Q: What does PBEsol give for a (1 0 0) slab of orthorhombic NiSi (Pnma) (d_slab = 7.8 Å) (remark: doubtful: it includes the strain energy of another functional's geometry)?
A: The E_surf is 2.4 J/m2.

Task: estimate the WC result for the (100) surface of Ni2B (I4/mcm) (9.8 Å film) (remark: doubtful: it includes the strain energy of another functional's geometry).
Answer: E_surf 3.1 J/m2

Task: estimate the r²SCAN+D3(BJ) result for Ga₃PAs₂ (P3m1).
Answer: calculated largest spacing between adjacent energy levels near the Fermi level 1.366 eV and calculated E_LUMO − E_HOMO 1.366 eV

Q: What does r2SCAN give for Ca₄TeSe₃ (Pm-3m) (remark: doubtful: it includes the strain energy of another functional's geometry)?
A: The formation energy per atom is -2.2 eV atom⁻¹.

Q: What does PBEsol give for S-site P in a sheet of MoS₂ (substituted fraction x = 1/24) (remark: doubtful)?
A: The net μ_spin per cell is 1 μ_B.

Task: estimate the LDA result for a neutral Y self-interstitial in α-Y (36 atoms/cell).
Answer: DOS within ~0.4 eV of E_F 1.597 states/eV per atom

Task: estimate the PBE result for Si substituting for In in a sheet of InSe (1 in 18) (remark: doubtful).
Answer: workfunction 4.0 eV

Task: estimate the PBE result for a (1 1 0) slab of NbPt₂Al₃ (Pmc2₁) (d_slab = 7.4 Å).
Answer: DOS within ~0.2 eV of E_F 0.526 states/eV per atom

Task: estimate the PBEsol result for a (0 1 0) slab of WMoGeSi₃ (Amm2) (d_slab = 6.8 Å).
Answer: E_surf 2.3 J/m2

Task: estimate the Vashishta (force field) result for SiO₂ (Cc).
Answer: volume per atom 14 Å^3/atom
Experimentally, SiO2 (Cc) has a volume of 14.65 Å³/atom (diffraction).

Q: What does LDA give for a (1 1 0) slab of VMn (Pm-3m) (d_slab = 6.1 Å) (remark: doubtful)?
A: The E_surf is 3.7 J/m2.

Task: estimate the r2SCAN result for a (1 0 0) slab of LaIrSi₃ (I4mm) (d_slab = 6.4 Å).
Answer: workfunction 4.0 eV

Task: estimate the r²SCAN+D3(BJ) result for CdZnSSe (R3m) (remark: doubtful: it includes the strain energy of another functional's geometry).
Answer: formation energy per atom -0.8 eV atom⁻¹

Q: What does PBE give for a (1 0 0) slab of Ga₂AlP₂Sb (I-4m2) (d_slab = 8.1 Å)?
A: The EA is 4.1 eV.

Q: What does PBE give for a (110)-oriented film of TiN (slab thickness of about 9 Å)?
A: The workfunction is 3.1 eV.

Q: What does r2SCAN give for SrIn₂As₂ (P6₃/mmc)?
A: The calculated E_LUMO − E_HOMO is 0.000 eV.